{"compound": "In3BSbPAs2", "space_group": "Cm", "method": "DFT-PBEsol", "remark": "without LO-TO splitting", "highest zone-center phonon [cm-1]": 602}
{"compound": "Cs2AuBr", "space_group": "P4/mmm", "system": "on the lattice of Cs2AuCl", "method": "DFT-r2SCAN", "remark": "without LO-TO splitting", "highest zone-center phonon [cm-1]": 90}
{"compound": "LaAuSn", "space_group": "F-43m", "method": "PET-OMAD-S (machine-learned potential)", "remark": "without LO-TO splitting", "highest zone-center phonon [cm-1]": 134}
{"compound": "In4GaAs5", "space_group": "Imm2", "measured": "In0.8Ga0.2As (alloy, F-43m): highest zone-centre phonon 250 cm⁻¹ (far-infrared reflectivity)", "method": "PET-OMat-S (machine-learned potential)", "remark": "without LO-TO splitting", "highest zone-center phonon [cm-1]": 228}
{"compound": "CrMn2Ni", "space_group": "P4/mmm", "system": "+0.75% uniaxial strain along [100]", "method": "MEAM (force field)", "remark": "without LO-TO splitting", "highest zone-center phonon [cm-1]": 291}
{"compound": "SrCa5S6", "space_group": "C2/m", "method": "PET-OMat-S (machine-learned potential)", "remark": "without LO-TO splitting", "highest zone-center phonon [cm-1]": 261}
{"compound": "Ga4Sb3P", "space_group": "P-43m", "system": "-1.5% uniaxial strain along [111]", "method": "DFT-r2SCAN", "remark": "without LO-TO splitting", "highest zone-center phonon [cm-1]": 319}
{"compound": "Ag2CuSiTe4", "space_group": "I-42m", "system": "+2% uniaxial strain along [001]", "method": "PET-OMAD-S (machine-learned potential)", "remark": "without LO-TO splitting", "highest zone-center phonon [cm-1]": 324}
{"compound": "Cs3RbTe2", "space_group": "P-4m2", "system": "-0.75% biaxial strain in the (001) plane", "method": "DFT-HSE06", "remark": "without LO-TO splitting", "highest zone-center phonon [cm-1]": 78}
{"compound": "TaMoGe2Si2", "space_group": "Amm2", "method": "SevenNet-l3i5 (machine-learned potential)", "remark": "without LO-TO splitting", "highest zone-center phonon [cm-1]": 391}
{"compound": "Sr2NbO4", "space_group": "I4/mmm", "method": "vdW-DF-cx", "remark": "without LO-TO splitting", "highest zone-center phonon [cm-1]": 652}
{"compound": "IBr", "space_group": "P21/c", "system": "at 2 GPa", "method": "rVV10", "remark": "without LO-TO splitting", "highest zone-center phonon [cm-1]": 201}
{"compound": "In3AlP3Sb", "space_group": "Pmm2", "system": "+1% biaxial strain in the (100) plane", "method": "DFT-PBEsol", "remark": "without LO-TO splitting", "highest zone-center phonon [cm-1]": 378}
{"compound": "NaZnSb", "space_group": "P63/mmc", "method": "DFT-r2SCAN", "remark": "without LO-TO splitting", "highest zone-center phonon [cm-1]": 221}
{"compound": "Hf2Co", "space_group": "P-3m1", "system": "on the lattice of Hf2Ru", "method": "DFT-HSE06", "remark": "without LO-TO splitting", "highest zone-center phonon [cm-1]": 167}
{"compound": "A15 Ti3Pt", "system": "at 3 GPa", "method": "SevenNet-0 (machine-learned potential)", "remark": "without LO-TO splitting", "highest zone-center phonon [cm-1]": 220}
{"compound": "LiScRhP", "space_group": "F-43m", "method": "PET-MAD-S 1.6 (machine-learned potential)", "remark": "without LO-TO splitting", "highest zone-center phonon [cm-1]": 370}
{"compound": "Ga2Se2S", "space_group": "Cm", "method": "MACE-MPA-0+D3(BJ) (machine-learned potential)", "remark": "without LO-TO splitting", "highest zone-center phonon [cm-1]": 335}
{"compound": "fluorite CaF2", "system": "-1% uniaxial strain along [110]", "measured": "unstrained CaF2 (fluorite, Fm-3m): highest zone-centre phonon 323 cm⁻¹ (single crystal, 300 K, Raman spectroscopy)", "method": "DFT-r2SCAN", "remark": "without LO-TO splitting", "highest zone-center phonon [cm-1]": 332}
{"compound": "SrPb2SnO", "space_group": "P4/mmm", "method": "MACE-MPA-0 (machine-learned potential)", "remark": "without LO-TO splitting", "highest zone-center phonon [cm-1]": 305}
{"compound": "W2IrNi", "space_group": "Pmm2", "method": "DFT-PBEsol", "remark": "doubtful: differences from other cells or methods may come from unequal k-meshes, smearings or other settings; without LO-TO splitting", "highest zone-center phonon [cm-1]": 230}
{"compound": "Cs2Li3I5", "space_group": "C2/m", "system": "at 6 GPa", "method": "DFT-PBEsol", "remark": "without LO-TO splitting", "highest zone-center phonon [cm-1]": 410}
{"compound": "CuInSSe", "space_group": "I212121", "method": "vdW-DF3-opt2", "remark": "without LO-TO splitting", "highest zone-center phonon [cm-1]": 291}
{"compound": "CuSnBi", "space_group": "F-43m", "system": "at 4.5 GPa", "method": "GAM", "remark": "without LO-TO splitting", "highest zone-center phonon [cm-1]": 134}